First-principles data

When In substituting for Cu in Ag2CuAlSe4 [I-4] (1 in 4) is calculated with PBEsol, the substitution energy is -1.43 eV.
When the (10-11) Al<sub>2</sub>Cs<sub>2</sub>O<sub>7</sub>Sb<sub>2</sub> surface [P-3m1] (8.7 Å slab) is calculated with BLYP (remark: doubtful: it includes the strain energy of another functional's geometry), the E<sub>surf</sub> is 0.60 J/m^2.
We ran HSE06 on a neutral lanthanum self-interstitial (La<sub>i</sub>) in CoH<sub>6</sub>LaSr [F-43m] (calculated in a cell of 36 atoms) (remark: doubtful) and found that its cell spin magnetic moment is 11 μB.
We ran HSE06 on Mg<sub>3</sub>P<sub>2</sub>S<sub>9</sub>Te<sub>10</sub>Zn<sub>18</sub> [Cm] (small pair separation) and found that its theoretical width of the largest electronic gap close to E<sub>F</sub> is 1.732 eV and its theoretical energy of the lowest unoccupied state relative to the highest occupied state is 0.000 eV.
When a neutral oxygen monovacancy (VO) in hexagonal H<sub>3</sub>LaO<sub>3</sub> [P6<sub>3</sub>/m] (28-atom cell, chemical potentials of the pure elements) is calculated with mBEEF (remark: doubtful: it includes the strain energy of another functional's geometry), the defect formation energy is 4.07 eV.
We ran PBEsol on neutral germanium on the tin site (GeSn) (next to 3 Ge and 1 Sn) in Ge<sub>2</sub>Si<sub>2</sub>Sn<sub>3</sub> [P1] (28-atom cell, chemical potentials of the pure elements) and found that its defect formation energy is 0.01 eV.
When ordered BaAg<sub>2</sub>Sn<sub>0.5</sub>Ge<sub>1.5</sub> [Amm2] is calculated with HSE06, the DOS within ~0.4 eV of E<sub>F</sub> is 0.318 states/eV per atom and the ΔH<sub>mix</sub> relative to BaAg<sub>2</sub>Sn<sub>2</sub> (I4/mmm) and BaAg<sub>2</sub>Ge<sub>2</sub> (I4/mmm) is 1.817 meV/atom.
We ran SOGGA on neutral gold on the platinum site (AuPt) in AgAu<sub>4</sub>Pt [Cmmm] (calculated in a cell of 36 atoms) and found that its DOS within ~0.4 eV of E<sub>F</sub> is 0.309 states/eV per atom.
We ran r2SCAN on a neutral He interstitial in Li9NS3 [Pm-3m] (52-atom cell) and found that its largest host-atom relaxation distance is 0.040 angstrom.
When the (001) Cu<sub>2</sub>Pt surface [I4<sub>1</sub>/amd] (11.1 Å slab) is calculated with r2SCAN+SOC, the vacuum work function is 5.25 eV.
When the (100) As<sub>2</sub>K<sub>2</sub>Pt surface [Cmcm] (9.5 Å slab) is calculated with LDA, the theoretical electronic band gap is 0.00 eV.
We ran HSE06 on NbW<sub>2</sub> [P-3m1] and found that its theoretical electronic band gap is 0.00 eV.
When ordered LiIn<sub>2</sub>BiSe<sub>0.5</sub>S<sub>1.5</sub> [C2] is calculated with PBEsol, the bulk elastic modulus is 34 GPa.
When the (110) O<sub>4</sub>SrW surface [Cmc2<sub>1</sub>] (3.7 Å slab) is calculated with PBEsol, the ionization potential (IP) is 6.49 eV.
When antimony incorporated on the nickel sublattice (SbNi) (site 2 of 2) in trilayer nickelate La<sub>4</sub>Ni<sub>3</sub>O<sub>8</sub> (site fraction 1/6) is calculated with SCAN+rVV10, the DOS within ~0.4 eV of E<sub>F</sub> is 0.117 states/eV per atom, the DOS spin polarization near E<sub>F</sub> is -1.12 %, the cell spin magnetic moment is 4.119 μB and the largest local magnetic moment (spin contribution) is 1.213 μB.
When ordered InAs<sub>0.5</sub>Sb<sub>0.5</sub> [I-42d] is calculated with r2SCAN, the ρ is 5.578 g/cm^3, the average nearest-neighbor distance is 2.703 angstrom, the a-axis length is 6.340 angstrom, the unit-cell parameter c is 12.63 angstrom and the average nearest-neighbor distance around As (CN = 4) is 2.661 angstrom.
When AgPtY<sub>2</sub> [P4/mmm] is calculated with r2SCAN+SOC, the volume is 22.4 Å³/atom.
When iridium incorporated on the indium sublattice (IrIn) in β-InSe (site fraction 1/16) is calculated with r2SCAN+rVV10 (remark: doubtful), the substitution energy is 3.02 eV.
When the (110) surface of Al2SiS [I-42d] (7.8 Å film) is calculated with HISS, the ionization potential (IP) is 5.64 eV.
We ran PBEsol+D3(BJ) on carbon incorporated on the boron sublattice (CB) in B<sub>2</sub>Li<sub>2</sub>S<sub>5</sub> [Cmcm] (site fraction 1/8) and found that its cell spin magnetic moment is 1 μB and its largest local magnetic moment (spin contribution) is 0.188 μB.
We ran r2SCAN on the (100) O<sub>4</sub>SnZr surface [I-4m2] (9.9 Å slab) and found that its ionization potential (IP) is 6.75 eV.
We ran LDA on a neutral Ta vacancy in LiBa4Ta3O12 [Im-3m] (40-atom cell) and found that its cell spin magnetic moment is 5 μB and its largest local magnetic moment (spin contribution) is 0.794 μB.
We ran r2SCAN on the (010) FeNi<sub>5</sub> surface [Cmmm] (10.4 Å slab) and found that its DOS within ~0.2 eV of E<sub>F</sub> is 0.744 states/eV per atom and its largest local magnetic moment (spin contribution) is 3.063 μB.
We ran LDA on gallium incorporated on the tin sublattice (GaSn) in MgS<sub>4</sub>SnTl<sub>2</sub> [I-42m] (site fraction 1/4) (remark: doubtful: it includes the strain energy of another functional's geometry) and found that its substitution energy is -0.36 eV.
We ran r2SCAN+D3(BJ) on bismuth incorporated on the selenium sublattice (BiSe) (site 8 of 10) in MoNb<sub>2</sub>Se<sub>10</sub>Ta<sub>2</sub> [Cm] (site fraction 1/30) and found that its substitution energy is 1.98 eV.
We ran r2SCAN on scandium incorporated on the calcium sublattice (ScCa) in CaCu<sub>3</sub>O<sub>4</sub> [Cmmm] (site fraction 1/4) and found that its DOS within ~0.4 eV of E<sub>F</sub> is 0.156 states/eV per atom, its DOS spin polarization near E<sub>F</sub> is -26.55 %, its cell spin magnetic moment is 3.749 μB and its largest local magnetic moment (spin contribution) is 0.507 μB.
When Al<sub>3</sub>Mo<sub>4</sub> [I4/mmm] is calculated with SG4, the DOS within ~0.4 eV of E<sub>F</sub> is 0.537 states/eV per atom.
We ran PBEsol on LaZnAs2 [P4/nmm] (remark: doubtful) and found that its DOS within ~0.2 eV of E<sub>F</sub> is 0.370 states/eV per atom.
When a neutral Ca-on-Au antisite in CaAuAl [Pnma] (24-atom cell, from the pure elements) is calculated with r2SCAN, the defect formation energy is 3.71 eV.
We ran HSE06 on neutral hafnium on the niobium site (HfNb) in HfN<sub>4</sub>NbTa<sub>2</sub> [P3m1] (calculated in a cell of 32 atoms) and found that its DOS within ~0.4 eV of E<sub>F</sub> is 0.159 states/eV per atom.
When PtSc<sub>6</sub>Se<sub>5</sub> [C2/m] is calculated with r2SCAN, the formation energy from the elements is -1.77 eV atom⁻¹.
Experiment gives bulk AgCd2GaS4 (Pmn21) a band gap of 2.28 eV (single crystal, 297 K, optical absorption edge). When the (100) AgCd<sub>2</sub>GaS<sub>4</sub> surface [I-42m] (8.6 Å slab) is calculated with HSE12, the theoretical minimum direct energy gap is 2.808 eV.